First-principles data

KSnSb [P6_3mc] | r2SCAN | volume 37 Å³ per atom [experiment: volume = 35.89 Å³/atom (diffraction)]